Simulation summary

PBEsol predicts that TiO2 in the rutile structure with La on 1 of the Ti sites and H on 1 of the interstitial sites in 16 formula units (lowest arrangement found, stress-free, space group P1, the ideal rutile cell's axes a ≤ b) (remark: not checked against measurements; the rutile cell is partly reconstructed; the rutile cell can't hold a distortion that may lower it) has a lattice constant a of 4.602 Å, a lattice constant b of 4.681 Å, a lattice constant c of 3.006 Å, a volume per formula unit of 32.37 Å³ and a largest deviation of a cell angle from 90° of 1.2 degrees.
r2SCAN+rVV10 gives (Mg, O)-codoped zb-Al0.67Sc0.33N (Mg on 4.17% of cation sites, O on 4.17% of anion sites) (stress-free, one quasi-random Al30Sc16Mg2N46O2 cell) (remark: not checked against measurements) a lattice constant a of 4.540 Å.
PBEsol predicts that rutile TiO2 with 1 Be for Ti and 1 interstitial Be in 16 formula units (lowest arrangement found, stress-free, space group C2/m, the ideal rutile cell's axes a ≤ b) (remark: not checked against measurements; the rutile cell is partly reconstructed; the rutile cell can't hold a distortion that may lower it) has a lattice constant a of 4.567 Å, a lattice constant b of 4.667 Å, a lattice constant c of 2.922 Å and a volume per formula unit of 31.14 Å³.
LDA gives h-BN-like Ga0.75Sc0.25N with 8.33% La substitution on the cation sublattice, layers constrained to be planar (stress-free, one quasi-random Ga32Sc12La4N48 cell) (remark: not checked against measurements) a lattice constant a of 3.466 Å and a lattice constant c of 4.612 Å.
LDA gives Mg-Si co-doped h-BN-like AlN (4.17% Mg, 4.17% Si of cation sites), constrained to be planar (stress-free, one quasi-random Al44Mg2Si2N48 cell) (remark: not checked against measurements) a lattice constant a of 3.279 Å and a lattice constant c of 4.104 Å.
RPBE gives B2 ScCu a lattice constant a of 3.297 Å. As measured, ScCu (Pm-3m) has a = 3.257 Å (experimental lattice constant quoted from earlier work).
r2SCAN+rVV10 gives HfO2 (Pca2₁) doped with Te at 6.25% of the cation sublattice (stress-free, one quasi-random Hf30Te2O64 cell) (remark: not checked against measurements) a lattice constant a of 5.256 Å, a lattice constant b of 5.036 Å and a lattice constant c of 5.055 Å.
HSE06 gives polar Pca2₁ ZrO2 containing In on 12.5% of cation sites together with compensating O-site vacancies on 3.12% of O sites (stress-free, one quasi-random Zr28In4O62 cell) (remark: not checked against measurements) a lattice constant a of 5.269 Å, a lattice constant b of 5.077 Å and a lattice constant c of 5.108 Å.
LDA gives wurtzite GaN with Lu on 16.7% of the cation sites (stress-free, one quasi-random Ga40Lu8N48 cell) (remark: not checked against measurements) a lattice constant a of 3.238 Å and a lattice constant c of 5.190 Å.
LDA gives wurtzite AlN doped with 33.3% Yb on the cation sites (stress-free, one quasi-random Al32Yb16N48 cell) (remark: not checked against measurements) a lattice constant a of 3.302 Å and a lattice constant c of 5.064 Å.
r2SCAN+rVV10 gives dysprosium-doped TiO2 anatase with interstitial hydrogen (1 Dy in place of Ti and 1 H_int in 8 formula units) (lowest arrangement found, stress-free, space group P1, the ideal anatase cell's axes a ≤ b) (remark: not checked against measurements) a lattice constant a of 3.768 Å, a lattice constant b of 3.801 Å, a lattice constant c of 10.090 Å, a volume per formula unit of 36.12 Å³ and a largest deviation of a cell angle from 90° of 0.8 degrees.
LDA predicts that a periodic stack of TiO2 and HfO2 (100) layers sharing one rutile lattice (2 and 2 cation planes in turn, stress-free, space group Pc, the ideal rutile cell's axes) (remark: not checked against measurements) has a lattice constant a of 4.667 Å, a lattice constant b of 4.661 Å, a lattice constant c of 3.095 Å, a volume per formula unit of 33.67 Å³ and a largest deviation of a cell angle from 90° of 0.1 degrees.
r2SCAN predicts that Heusler Au2ZrIn [Fm-3m] has a lattice constant a of 6.770 Å. When it is measured, a = 6.73 Å (diffraction).
r2SCAN+rVV10 gives Zn-Hf co-doped h-BN-like GaN (12.5% Zn, 12.5% Hf of cation sites), constrained to be planar (stress-free, one quasi-random Ga36Zn6Hf6N48 cell) (remark: not checked against measurements) a lattice constant a of 3.365 Å and a lattice constant c of 4.703 Å.
PBEsol predicts that polar Pca2₁ Hf0.5Zr0.5O2 containing Y on 6.25% of cation sites together with compensating O-site vacancies on 1.56% of O sites ((111) film at -1% biaxial strain, one quasi-random Hf15Zr15Y2O63 cell) (remark: not checked against measurements) has a lattice constant a of 5.224 Å, a lattice constant b of 5.034 Å and a lattice constant c of 5.077 Å.
RPBE gives LiPd2Tl [I4/mmm] a lattice constant a of 4.239 Å and a lattice constant c of 7.664 Å. Measurements on it find a = 4.137, c = 7.318 Å (ternary variant of Al3Ti type).
LDA gives wurtzite ZnO doped with 8.33% Be on the cation sites (stress-free, one quasi-random Zn44Be4O48 cell) (remark: not checked against measurements) a lattice constant a of 3.141 Å and a lattice constant c of 5.081 Å.
r2SCAN+rVV10 gives wz-AlN with O impurities on 6.25% of anion lattice sites, compensated by vacancies on 2.08% of cation lattice sites ((0001) film at 0% biaxial strain, Al47N45O3 cell) (remark: not checked against measurements) a lattice constant a of 3.104 Å and a lattice constant c of 4.962 Å.
r2SCAN gives NaCl-type AlN with 25% Zn and 12.5% Ta substitution on the cation sublattice (stress-free, one quasi-random Al30Zn12Ta6N48 cell) (remark: not checked against measurements) a lattice constant a of 4.183 Å.
r2SCAN+rVV10 predicts that TiO2 in its rutile form ((111) film clamped to the lattice of RhO2, space group C2/m, the ideal rutile cell's axes a ≤ b) (remark: not checked against measurements; its symmetry isn't settled) has a lattice constant a of 4.533 Å, a lattice constant b of 4.533 Å, a lattice constant c of 2.980 Å, a volume per formula unit of 30.61 Å³ and a largest deviation of a cell angle from 90° of 1.5 degrees.
r2SCAN+rVV10 predicts that rock salt Al0.67Sc0.33N with Lu on 16.7% of the cation sites (stress-free, one quasi-random Al24Sc16Lu8N48 cell) (remark: not checked against measurements) has a lattice constant a of 4.344 Å.
PBEsol predicts that layered hexagonal (held flat) AlN with La on 8.33% of the cation sites (clamped to the wurtzite phase's (0001) plane at 0% biaxial strain, one quasi-random Al44La4N48 cell) (remark: not checked against measurements) has a lattice constant a of 3.187 Å and a lattice constant c of 4.684 Å.
PBEsol predicts that nonpolar layered hexagonal Al0.67Sc0.33N in which the layers are held flat, zinc substitutes for 12.5% of the cations and 4.17% of the nitrogen sites are left empty to compensate (stress-free, one quasi-random Al26Sc16Zn6N46 cell) (remark: not checked against measurements) has a lattice constant a of 3.468 Å and a lattice constant c of 4.280 Å.
r2SCAN predicts that Heusler LiNi2Sn (remark: the lattice has imaginary phonons at 295 K in one or more functionals) has a lattice constant a of 5.943 Å. When it is measured, a = 5.963 Å (diffraction).